First-principles data

Sn2S3Se [Imm2] (+2.4% uniaxial strain along [100]) was studied in DFT (LDA) (remark: doubtful), where its directionally averaged hole effective mass (harmonic mean) equals 1.020 m₀.

As measured, SnO2 (P42/mnm) has a band gap of 3.5 eV (approximate). Within DFT-PBE, anatase-type SnO2 [I41/amd, tetragonal] is found to have a theoretical band gap of 1.61 eV.

Within DFT-r2SCAN, cubic Ca3VO4 [Pm-3m, cubic] is found to have a volume of 12.7 Å³ per atom.

orthorhombic ZrSi2O6 [C222, orthorhombic] was studied in BLYP, where its volume equals 17.8 Å³ per atom.

Within DFT-r2SCAN, hexagonal ordered W0.25Mo0.75S2 [P-6m2, hexagonal] (+1.5% strain applied along the [11-20] axis) is found to have a directionally averaged hole effective mass (harmonic mean) of 0.663 m₀.

Within PBEsol+D3(BJ), a sheet of Ga4TeSeS2 (+1% biaxial strain in its plane) (remark: doubtful) is found to have an ionization energy of 5.47 eV.

In the lab, CaF2 (Fm-3m) shows a volume of 13.59 Å³/atom (298 K, diffraction). Within DFT-PBE, tetragonal CaF2 [P42/mnm, tetragonal] is found to have a volume of 16.4 Å³ per atom.

Within DFT-HSE06, rhombohedral CaBi2SnO6 [R-3, rhombohedral] is found to have a theoretical band gap of 3.89 eV.

Within DFT-r2SCAN, rhombohedral Cs2SnBr3I3 [R3m, rhombohedral] (+2% (11-20) biaxial strain) is found to have a strain energy per atom of 1.852 meV/atom and an average of the two in-plane principal stresses (tension taken as positive) of 0.372 GPa.

In the lab, NiWO4 (P2/c) shows an ordered moment of 2.25 μB (for Ni, by neutron diffraction, on a single crystal). Within DFT-PBEsol, wolframite-type NiWO4 (+2% strain applied along the [100] axis) (remark: not the ground state) is found to have a largest single-site spin moment (m_max) of 1.504 Bohr magnetons, a strain energy per atom of 1.946 meV/atom and an axial stress under uniaxial loading (tensile positive) of 3.044 GPa.

Experiment gives HInO2 (Pmn21) a volume of 9.80 Å³/atom (diffraction). Within DFT (LDA), pyrite-type HInO2 (P213 before optimization) is found to have a volume of 9.2 Å³ per atom.

In the lab, TiGe2 (Fddd) shows a volume of 15.97 Å³/atom (diffraction). TiGe2 [Cmcm] was studied in DFT-PBEsol, where its volume equals 15.7 Å³ per atom.

hexagonal AuGaO2 [P63/mmc, hexagonal] (fixed AgGaO2 cell) was studied in PET-OMAD-S (machine-learned potential), where its elastic stiffness coefficient c44 equals 34.37 GPa, its isotropic Poisson ratio (VRH) equals 0.335, its polycrystalline longitudinal elastic wave velocity v_l equals 4.895 km/s, its polycrystalline transverse sound velocity equals 2.438 km/s and its Debye temperature (elastic) equals 356.4 K.

Within DFT-r2SCAN, Cu5Pt3 [P-6m2] (remark: doubtful) is found to have a density of states N(E) averaged over approximately E_F ± 0.2 eV of 0.349 states/eV per atom.

Within DFT-PBEsol, orthorhombic PdNiSi2 [Pmc21, orthorhombic] ([001] axis strained by +2%, remaining dimensions unchanged) is found to have a nearest-neighbor distance averaged over all atoms of 2.337 Å, a minimum first-shell distance around Pd of 2.408 Å and a distance from palladium to the furthest atom in its first coordination sphere of 2.837 Å.

tetragonal AlNbO4 [P-4m2, tetragonal] (pressurized to 5 GPa) was studied in DFT-PBEsol, where its theoretical minimum vertical band gap equals 2.292 eV.

Within DFT-PBEsol, cubic ordered Si0.625Ge0.375 [P-43m, cubic] (pressurized to 0.5 GPa) (remark: without LO-TO splitting) is found to have a highest phonon wavenumber at q = 0 (without LO–TO splitting) of 469 cm-1.

Within DFT-PBEsol, NaPb5 [P-421m] (on the lattice of NaSn5) is found to have a theoretical band gap of 0.00 eV.

Within LAK, a 2D sheet of ordered SnS0.5Te0.5 (ε_biax = +2% in plane) is found to have a strain energy per atom of 6.981 meV/atom and an average in-plane stress (tensile positive) of 1.060 N/m.

orthorhombic MgCuP [Pnma, orthorhombic] (+1.5% shear deformation between [100] and [001]) was studied in DFT-PBEsol, where its strain energy per atom equals 0.595 meV/atom and its tangential stress equals 0.883 GPa.

Experimentally, unstrained ZnAs (Pbca) has a volume of 19.49 Å³/atom (300 K, diffraction). CdSb-type ZnAs (-1.2% strain applied along the [010] axis) was studied in PET-OMat-S (machine-learned potential), where its volume equals 20.0 Å³ per atom.

Within DFT (LDA), rhombohedral In2AlGaO6 [R3, rhombohedral] (+2.25% shear deformation between [1-100] and [0001]) is found to have a CBM effective mass of 0.23 m₀.

Pt2Pd2GeSi3 [Pm] (-3.6% uniaxial strain along [100]) was studied in CHGNet 0.3.0 (machine-learned potential), where its strain energy per atom equals 3.757 meV/atom and its axial stress under uniaxial loading (tensile positive) equals -2.675 GPa.

hexagonal AuCo2Sn [P-6m2, hexagonal] was studied in PW91, where its volume equals 17.1 Å³ per atom.